DFT results

## L12 CuPt3 (Pm-3m, #221)
r²SCAN results
intrinsic resistivity at 300 K: 8.5 μΩ-cm

## Li (Fm-3m), +2.4% biaxial strain in the (110) plane
r²SCAN results
intrinsic resistivity at 300 K: 8.5 μΩ-cm
lab value: unstrained Li (Im-3m): resistivity = 8.55 μΩ cm (DC)

## Al (Fm-3m), -1% biaxial strain in the (110) plane
GGA-PBEsol results
remark: doubtful: the k-mesh, or the interpolation on it, may be too coarse
intrinsic resistivity at 300 K: 2.3 μΩ-cm
lab value: unstrained Al (fcc, Fm-3m): resistivity = 2.6 μΩ cm (273 K)

## Cu (Fm-3m), +2% uniaxial strain along [111]
r²SCAN results
intrinsic resistivity at 300 K: 1.8 μΩ-cm
lab value: unstrained Cu (fcc, Fm-3m): resistivity = 1.75 μΩ cm

## fluorite-type PtGa2 (Fm-3m), -2% biaxial strain in the (110) plane
GGA-PBEsol results
intrinsic resistivity at 300 K: 11.4 μΩ-cm
lab value: unstrained PtGa2 (Fm-3m): resistivity = 19.05 μΩ cm (single crystal, 293 K, four-probe)

## AlB2-type YB2 (P6/mmm, #191), +1.5% biaxial strain in the (10-10) plane
GGA-PBEsol results
intrinsic resistivity at 300 K: 13.9 μΩ-cm
lab value: unstrained YB2 (P6/mmm): resistivity = 39 μΩ cm (300 K)

## NbW2C3 (P-6m2, #187)
GGA-PBEsol results
intrinsic resistivity at 300 K: 22.9 μΩ-cm

## TiYGe (P4/nmm, #129)
GGA-PBEsol results
intrinsic resistivity at 300 K: 59.6 μΩ-cm

## NbMoCN (P3m1)
GGA-PBEsol results
intrinsic resistivity at 300 K: 19.8 μΩ-cm

## Ta2NbC3 (P-3m1, #164)
GGA-PBEsol results
intrinsic resistivity at 300 K: 17.4 μΩ-cm

## TiNbC2 (P4/mmm), 1 + 1 superlattice
r²SCAN results
intrinsic resistivity at 300 K: 18.5 μΩ-cm

## AlCuAg (F-43m, #216)
r²SCAN results
intrinsic resistivity at 300 K: 6.3 μΩ-cm

## face-centered cubic Pt, +3% biaxial strain in the (001) plane, other dimensions held
r²SCAN results
intrinsic resistivity at 300 K: 16.7 μΩ-cm
lab value: unstrained Pt (fcc, Fm-3m): resistivity = 11 μΩ cm

## L12 In3Y, +0.5% biaxial strain in the (001) plane
GGA-PBEsol results
intrinsic resistivity at 300 K: 12.9 μΩ-cm
lab value: unstrained In3Y (Pm-3m): resistivity = 8 μΩ cm (single crystal, 295 K, four-wire resistance)

## γ-TiAl (P4/mmm), at 2 GPa
GGA-PBEsol results
intrinsic resistivity at 300 K: 19.0 μΩ-cm
lab value: TiAl (phase not stated) at ambient pressure: resistivity = 48.5 μΩ cm (fused sample)

## InAu2Sb (P-6m2)
r²SCAN results
intrinsic resistivity at 300 K: 16.2 μΩ-cm